Simulation summary

Task: estimate the DFT (PBE) result for K6ZnS4 in P63mc (+0.75% uniaxial strain along [11-20]).
Answer: calculated electronic band gap 1.94 eV

Task: estimate the PBE+U result for GdY2Ge4 in Cmcm.
Answer: enthalpy of formation -0.79 eV/atom

In experiments on unstrained LiBGeO4 (I-4), the volume is 9.99 Å³/atom (diffraction).
Q: What does r²SCAN+D3(BJ) give for LiBGeO4 in I-4 (-1.2% biaxial strain in the (001) plane)?
A: The atomic volume is 9.7 Å³/atom.

Q: What does PET-OMat-S (machine-learned potential) give for RuPd2NiSi4 in Pm?
A: The atomic volume is 13.9 Å³/atom.